| Compound | Symmetry | Case | lab value | Method | Result |
|---|---|---|---|---|---|
| triclinic V3Se4 | #2 | -1.5% [001] uniaxial strain | - | DFT (PBEsol) | a 3.327 Å; unit cell dimension b 5.977 Å; cell parameter along the c axis 6.769 Å; ρ_calc 6.580 g/cm³; average nearest-neighbour interatomic distance 2.452 Å; minimum first-shell distance around V 2.408 Å |
| orthorhombic Mg3CdF8 | #65 | (100) in-plane biaxial strain of +3% | - | DFT (PBEsol) | a 6.584 Å; unit cell dimension b 6.972 Å; cell parameter along the c axis 6.540 Å; ρ_calc 3.731 g/cm³; average nearest-neighbour interatomic distance 2.029 Å; minimum first-shell distance around Mg 1.962 Å |
| rhombohedral Mo3Si4C7 | #160 | external pressure of 2.5 GPa | - | r2SCAN meta-GGA | a 3.092 Å; cell parameter along the c axis 57.04 Å; ρ_calc 5.108 g/cm³; average nearest-neighbour interatomic distance 1.909 Å; minimum first-shell distance around C 1.859 Å; maximum first-shell bond length around carbon 2.102 Å |
| hexagonal Na2SeS | #186 | - | - | HSE06 hybrid DFT | a 4.576 Å; cell parameter along the c axis 10.52 Å; ρ_calc 2.733 g/cm³; average nearest-neighbour interatomic distance 2.608 Å; minimum first-shell distance around S 2.284 Å; maximum first-shell bond length around sulfur 2.284 Å |
| Al4NAs3 | Amm2 | at 2 GPa | - | r2SCAN meta-GGA | a 3.749 Å; unit cell dimension b 7.556 Å; cell parameter along the c axis 10.58 Å; ρ_calc 3.840 g/cm³; average nearest-neighbour interatomic distance 2.174 Å; minimum first-shell distance around Al 1.962 Å |
| Ti3Ru3IrPt2Sn3 | Imm2 | +1.5% uniaxial strain along [100] | - | r2SCAN meta-GGA | a 4.216 Å; unit cell dimension b 12.35 Å; cell parameter along the c axis 7.308 Å; ρ_calc 12.09 g/cm³; average nearest-neighbour interatomic distance 2.732 Å; minimum first-shell distance around Ti 2.712 Å |
| monoclinic Zr3HfSe2Te6 | #10 | (010) in-plane biaxial strain of +1.2% | - | r2SCAN+rVV10 | a 9.606 Å; unit cell dimension b 3.927 Å; cell parameter along the c axis 9.732 Å; ρ_calc 6.223 g/cm³; average nearest-neighbour interatomic distance 2.807 Å; minimum first-shell distance around Te 2.884 Å |
| MnAu8Cu2 | C2/m | -1.5% biaxial strain in the (100) plane | - | DFT (PBEsol) | a 14.41 Å; unit cell dimension b 3.976 Å; cell parameter along the c axis 6.287 Å; ρ_calc 16.89 g/cm³; average nearest-neighbour interatomic distance 2.728 Å; minimum first-shell distance around Au 2.677 Å |
| BaSiP2O8 | C2/m | - | - | HSE06 hybrid DFT | a 7.966 Å; unit cell dimension b 4.954 Å; cell parameter along the c axis 7.665 Å; ρ_calc 3.912 g/cm³; average nearest-neighbour interatomic distance 1.643 Å; β (conventional cell) 94.15 degrees |
| La4PdPt3Si4 | C2 | +1% biaxial strain in the (001) plane | - | r2SCAN meta-GGA | a 6.106 Å; unit cell dimension b 14.77 Å; cell parameter along the c axis 5.979 Å; ρ_calc 8.372 g/cm³; average nearest-neighbour interatomic distance 2.706 Å; minimum first-shell distance around La 3.204 Å |
| tetragonal CrCoPt6 | #99 | (001) in-plane biaxial strain of -2% | - | r2SCAN meta-GGA | a 3.808 Å; cell parameter along the c axis 7.939 Å; ρ_calc 18.48 g/cm³; average nearest-neighbour interatomic distance 2.693 Å; minimum first-shell distance around Cr 2.693 Å; maximum first-shell bond length around chromium 2.767 Å |
| monoclinic MoPO5 | #15 | external pressure of 4 GPa | MoPO5 (P4/n) at ambient pressure: density = 4.19 g/cm³ (single crystal, X-ray density, X-ray diffraction) | r2SCAN meta-GGA | a 7.416 Å; unit cell dimension b 6.952 Å; cell parameter along the c axis 7.268 Å; ρ_calc 4.249 g/cm³; average nearest-neighbour interatomic distance 1.623 Å; minimum first-shell distance around P 1.518 Å |
| HfTi2C2 | P3m1 | at 5 GPa | - | r2SCAN meta-GGA | a 3.118 Å; cell parameter along the c axis 15.34 Å; ρ_calc 7.670 g/cm³; average nearest-neighbour interatomic distance 2.127 Å; minimum first-shell distance around Hf 2.168 Å; maximum first-shell bond length around hafnium 2.298 Å |
| tetragonal Ti2TaSn | #131 | (001) in-plane biaxial strain of +1% | - | r2SCAN meta-GGA | a 5.284 Å; cell parameter along the c axis 5.253 Å; ρ_calc 8.953 g/cm³; average nearest-neighbour interatomic distance 2.708 Å; minimum first-shell distance around Ta 2.626 Å; maximum first-shell bond length around tantalum 3.231 Å |
| hexagonal Ba3RhC3N3 | #176 | - | a = 9.233, c = 5.816 Å (293 K, synchrotron powder diffraction) | r2SCAN meta-GGA | a 9.265 Å; cell parameter along the c axis 5.814 Å; ρ_calc 4.556 g/cm³; average nearest-neighbour interatomic distance 1.756 Å; minimum first-shell distance around Ba 2.759 Å; maximum first-shell bond length around barium 3.548 Å |
| orthorhombic Ti3InO | #63 | external pressure of 6 GPa | - | r2SCAN meta-GGA | a 3.024 Å; unit cell dimension b 10.93 Å; cell parameter along the c axis 8.686 Å; ρ_calc 6.347 g/cm³; average nearest-neighbour interatomic distance 2.208 Å; minimum first-shell distance around O 2.037 Å |
| rhombohedral Al2B3P4As | #160 | - | - | r2SCAN meta-GGA | a 3.492 Å; cell parameter along the c axis 43.87 Å; ρ_calc 3.067 g/cm³; average nearest-neighbour interatomic distance 2.087 Å; minimum first-shell distance around Al 2.249 Å; maximum first-shell bond length around aluminum 2.373 Å |
| cubic Ba2MnMoO6 | #225 | external pressure of 10 GPa | Ba2MnMoO6 (Fm-3m) at ambient pressure: a = 8.163 Å (1.5 K, high-resolution neutron powder diffraction) | r2SCAN meta-GGA | a 7.994 Å; ρ_calc 6.782 g/cm³; average nearest-neighbour interatomic distance 2.115 Å |
| BaScTe2F | P4/mmm | - | - | r2SCAN meta-GGA | a 5.814 Å; cell parameter along the c axis 4.214 Å; ρ_calc 5.322 g/cm³; average nearest-neighbour interatomic distance 2.724 Å |
| trigonal Ga5Al3Se5S3 | #156 | - | - | HSE06+D3 | a 3.683 Å; cell parameter along the c axis 32.64 Å; ρ_calc 3.986 g/cm³; average nearest-neighbour interatomic distance 2.402 Å; minimum first-shell distance around Ga 2.357 Å; maximum first-shell bond length around gallium 2.496 Å |
| orthorhombic Ta2Pd2GeSi | #26 | - | - | r2SCAN meta-GGA | a 3.738 Å; unit cell dimension b 7.568 Å; cell parameter along the c axis 6.506 Å; ρ_calc 12.19 g/cm³; average nearest-neighbour interatomic distance 2.497 Å |
| hexagonal U2Co3Si | #194 | (0001) in-plane biaxial strain of +2.4% | unstrained U2Co3Si (MgZn2 type, P63/mmc): a = 5.139, c = 7.585 Å | DFT (PBEsol) | a 5.158 Å; cell parameter along the c axis 7.309 Å; ρ_calc 13.43 g/cm³; average nearest-neighbour interatomic distance 2.456 Å; minimum first-shell distance around Co 2.362 Å; maximum first-shell bond length around cobalt 2.898 Å |
| trigonal Pb6SSe4Te | #156 | (0001) in-plane biaxial strain of +2.4% | - | HSE06 hybrid DFT | a 4.483 Å; cell parameter along the c axis 20.93 Å; ρ_calc 7.835 g/cm³; average nearest-neighbour interatomic distance 3.103 Å; minimum first-shell distance around S 3.044 Å; maximum first-shell bond length around sulfur 3.045 Å |
| Ru2IrCo3Ni2 | Pmmm | -1.5% biaxial strain in the (001) plane | - | DFT (PBEsol) | a 3.522 Å; unit cell dimension b 3.550 Å; cell parameter along the c axis 7.324 Å; ρ_calc 12.49 g/cm³; average nearest-neighbour interatomic distance 2.499 Å; minimum first-shell distance around Ni 2.497 Å |